According to HSE06, Sn<sub>3</sub>Pb<sub>5</sub>O<sub>12</sub> (#1) (-0.5% biaxial strain in the (001) plane) has a theoretical smallest direct gap of 1.840 eV.
At the r²SCAN level, Ba<sub>2</sub>GeO<sub>4</sub> (barium orthogermanate) (#139) (on the lattice of Ba2SnO4) shows a theoretical smallest direct gap of 2.917 eV.
According to HSE12s, ordered GeS0.25Se0.25Te0.5 (#160) (-1.5% (0001) biaxial strain) has a theoretical smallest direct gap of 0.919 eV, an energy relative to the unstrained cell of 3.469 meV/atom and a mean in-plane stress, positive in tension of -1.498 GPa.
According to GGA-PBEsol, AlP (aluminum phosphide) (#136) (+3% uniaxial strain along [001], other dimensions held) has a theoretical smallest direct gap of 1.408 eV. In the lab, unstrained AlP (F-43m) shows a smallest direct gap of 3.62 eV (experimental value from Madelung's handbook).
At the vdW-DF-cx level, ZrRu<sub>2</sub>Si (#225) (-2% uniaxial strain along [001]) (remark: doubtful: the gap is so narrow that the bands may be crossed or inverted) shows a theoretical smallest direct gap of 0.178 eV.
At the TASK level, Mg<sub>4</sub>GaNbO<sub>8</sub> (#216) shows a theoretical smallest direct gap of 4.352 eV.
According to optB88-vdW, Tl<sub>2</sub>SnCd<sub>2</sub>Te<sub>4</sub> (#12) (on the lattice of Tl2SnZn2Te4) has a theoretical smallest direct gap of 1.006 eV.
At the PBEsol+SOC level, Au<sub>2</sub>ZnSiTe<sub>4</sub> (#82) (remark: doubtful: the gap is so narrow that the bands may be crossed or inverted) shows a theoretical smallest direct gap of 0.034 eV.
According to HSE06, LiAgSe (#67) (on the lattice of LiAgS) has a theoretical smallest direct gap of 3.177 eV.
According to rev-vdW-DF2, MgTeO<sub>4</sub> (#82) has a theoretical smallest direct gap of 3.110 eV.
At the HSE06 level, SiSn (#186) shows a theoretical smallest direct gap of 0.935 eV.
According to mBJ, B<sub>4</sub>PAsSb<sub>2</sub> (#160) has a theoretical smallest direct gap of 1.827 eV.
According to r2SCAN0, BaSI (#71) has a theoretical smallest direct gap of 4.286 eV.
At the HSE12 level, SrMgGe (#62) (on the lattice of SrMgSi) shows a theoretical smallest direct gap of 0.559 eV.
At the LDA level, RbHgScF<sub>6</sub> (#149) (-2.4% uniaxial strain along [11-20]) shows a theoretical smallest direct gap of 3.363 eV.
At the HSE06 level, Ca<sub>3</sub>Al<sub>2</sub>As<sub>4</sub> (#15) shows a theoretical smallest direct gap of 1.725 eV.
At the PBEsol+D3(BJ)-ATM+SOC level, BaMgOPo (#186) (+3% biaxial strain in the (0001) plane) shows a theoretical smallest direct gap of 1.286 eV.
According to DD-r2SCANH, MgSc2SnO6 (R3) has a theoretical smallest direct gap of 6.754 eV.
At the evGW@r2SCAN level, CdZnO<sub>2</sub> (#26) shows a theoretical smallest direct gap of 1.200 eV.
According to DD-r2SCANH, LiYS<sub>2</sub> (#166) has a theoretical smallest direct gap of 4.461 eV.
At the TM level, TiPtSi (#216) (at 6 GPa) shows a theoretical smallest direct gap of 1.911 eV.
At the HSE06 level, Zn<sub>4</sub>Si<sub>3</sub>GeN<sub>8</sub> (#1) (at 1.5 GPa) shows a theoretical smallest direct gap of 4.684 eV.
According to MN15, Cd4Zn4S7Se (P3m1) has a theoretical smallest direct gap of 3.075 eV.
According to GGA-PBEsol, InGaB<sub>4</sub>N<sub>6</sub> (#8) has a theoretical smallest direct gap of 0.678 eV.